DFT results

According to r2SCAN+rVV10, MgTlSb (P4/nmm) has a V/N of 29.0 A^3/atom.
At the r2SCAN+rVV10 level, cristobalite-type BPO4 (I-4) shows a V/N of 10.3 A^3/atom. In the lab, BPO4 (I-4) shows a volume of 10.38 Å³/atom (diffraction).
According to PBEsol, CrRu3B8 (P-6m2) has a V/N of 8.5 A^3/atom.
At the HSE06 level, KGa3Al2SnP6 (P3m1) shows a V/N of 22.4 A^3/atom.
At the r2SCAN level, KZr2Ni2Bi3 (P-3m1) shows a V/N of 25.4 A^3/atom.
At the PBEsol level, Ga4Si (I4/m) shows a V/N of 17.1 A^3/atom.
At the r2SCAN level, Co4Cr2O9 (Pbcn) shows a V/N of 8.6 A^3/atom.
According to HSE06, Na2Hf3O6(O2) (C2/m) has a V/N of 15.7 A^3/atom.
At the r2SCAN level, InBO2 (P41) shows a V/N of 15.2 A^3/atom.
According to r2SCAN, Cs4MgZn5Te8 (C2) has a V/N of 35.6 A^3/atom.
At the r2SCAN level, Ba2ZrO3(TeO3) (Cm) shows a V/N of 15.8 A^3/atom.
According to r2SCAN, Ir2Te3 (Pbcn) has a V/N of 22.5 A^3/atom.
According to HSE06, RuOs3Al12 (P-6m2) has a V/N of 15.3 A^3/atom.
At the r2SCAN+U+rVV10 level, rhombohedral BiFeO3 (R3c) shows a V/N of 12.3 A^3/atom. In the lab, it shows a volume of 12.40 Å³/atom (10 K, diffraction).
At the HSE06 level, LaNb7O19 (P1) shows a V/N of 13.6 A^3/atom. Measurements on LaNb7O19 (P321) find a volume of 12.58 Å³/atom (diffraction).
According to r2SCAN+rVV10, PdSi4O9N2 (P-1) has a V/N of 13.8 A^3/atom.